Simulation summary

| Crystal | Symmetry | System | Method | Remark | Volume [Å3/atom] | expt. |
|---|---|---|---|---|---|---|
| Ti₄PAsBiSb | #10 | - | MACE-MPA-0 (machine-learned potential) | - | 19.1 | - |
| cristobalite-like GeSe2 | I-42d | - | GGA-PBEsol | - | 26.8 | - |
| CuSrGe | #109 | - | HSE06 hybrid DFT | - | 23.4 | - |
| ScMo2Si2 | P4/mbm | - | r2SCAN+SOC | - | 15.2 | - |
| Pt₂Ru₂TiHf₃Sb₄ | #5 | - | r2SCAN meta-GGA | - | 20.6 | - |
| CdCuAgGeS₄ | #82 | - | M06-SX | - | 21.4 | - |
| Hf3Ag | P4/mmm | - | GGA-PBEsol | - | 20.2 | - |
| zinc-blende MnTe | - | - | r2SCAN meta-GGA | not the ground state | 32.5 | MnTe (P63/mmc): volume 25.08 Å³/atom (diffraction) |
| alpha-GaAgO₂ | #166 | - | HSE06 hybrid DFT | - | 12.1 | GaAgO2 (Pna21): volume 13.59 Å³/atom (293 K, diffraction) |
| Li2InGaSe4 | I-42m | - | r2SCANh | - | 24.4 | - |
| Al₅NiY | #123 | - | r2SCAN meta-GGA | - | 17.2 | - |
| WNb₄ | #166 | - | GGA-PBEsol | - | 17.1 | - |
| RhLiF₄ | #65 | under uniaxial strain of +2.4% in the [010] direction | GGA-PBEsol | - | 11.6 | - |
| Sn₂Zn₂P₃As | #5 | - | DFT-LDA | - | 22.3 | - |
| Zn₂Cd₂MgSe₅ | #44 | - | r2SCAN meta-GGA | - | 25.8 | - |
| B1 PbS | - | under uniaxial strain of +0.5% in the [110] direction | optB88-vdW | - | 28.1 | unstrained PbS (Fm-3m): volume 25.98 Å³/atom (200 K, diffraction) |